Calculated properties

Crystal, Symmetry, Case, measured, Theory, Remark, Result
WN (tungsten mononitride), "P6₃/mmc, No. 194", +3% biaxial strain in the (0001) plane, unstrained WN (P-6m2): volume 10.23 Å³/atom (diffraction), r2SCAN, -, cell volume per atom 10.5 Å^3/atom
CrNbN₂, "P4/mmm, No. 123", "+1.6% uniaxial strain along [001], other dimensions held", -, PBE, -, magnetic moment per atom 0.57 μ_B/atom
Au₄C₂N₃F₃, "P-62m, No. 189", -, -, LDA, -, ΔHf 0.38 eV atom⁻¹
ordered PdGe₀.₅Si₀.₅, "P4/mmm, No. 123", -, -, PBE, doubtful, unit-cell parameter a 3.046 Å; length of lattice vector c 6.640 Å
Ru₂N, "R-3m, No. 166", +1.8% shear strain between [0001] and [1-100], -, PBEsol, -, density of electronic states g(E) within roughly 0.2 eV on either side of the Fermi level 1.062 states/eV per atom; mean carrier speed at the Fermi energy 4.328 10⁵ m/s
WS3, Pm-3m, +1.2% biaxial strain in the (111) plane, -, rev-vdW-DF2, -, strain energy per atom 2.640 meV/atom; average in-plane stress (σxx + σyy)/2 (tensile > 0) 1.369 GPa
rutile titanium dioxide, -, "+1.5% biaxial strain in the (001) plane, other dimensions held", -, PBEsol, -, strain energy per atom 6.469 meV/atom; average in-plane stress (σxx + σyy)/2 (tensile > 0) 6.431 GPa
ordered PtS₀.₂₅Se₀.₂₅Te₁.₅, "P3m1, No. 156", -, -, LDA, doubtful, density of electronic states g(E) within roughly 0.4 eV on either side of the Fermi level 0.500 states/eV per atom
A15 Mo₃Ga, -, -, -, LDA, -, density of electronic states g(E) within roughly 0.2 eV on either side of the Fermi level 0.447 states/eV per atom
Pb4Te3Se, -, sheet, -, PBE, -, calculated band gap 1.14 eV
Mn₂PtNi₅, "Cmmm, No. 65", +1% uniaxial strain along [100], -, PET-OMat-S (machine-learned potential), -, strain energy per atom 0.539 meV/atom; stress along the uniaxial loading direction (positive for tension) 1.468 GPa
NaNbO₃ (sodium niobate), "Amm2, No. 38", -, NaNbO3 (Pbcm): static permittivity 600 (single crystal), PBEsol, -, low-frequency dielectric constant 217.0
cubic perovskite lanthanum cobaltite, -, at 7.5 GPa, -, LDA, doubtful: the result may owe much to the strain of another method's geometry, density of electronic states g(E) within roughly 0.2 eV on either side of the Fermi level 0.841 states/eV per atom; spin polarization ratio near the Fermi energy -80.00 %; highest spin moment of any atom 1.225 μB
HfSiO4, I-4m2, on the lattice of HfTiO4, -, PBE, -, average distance from each atom to its closest neighbor 1.911 Å; avg. NN distance at the Si site (6 neighbors) 1.926 Å
IrAg, "R-3m, No. 166", -, -, PBEsol, -, calculated band gap 0.00 eV
SnZnO₂, "P3m1, No. 156", -, -, PBEsol, without LO-TO splitting, highest phonon wavenumber at q = 0 (without LO–TO splitting) 498 1/cm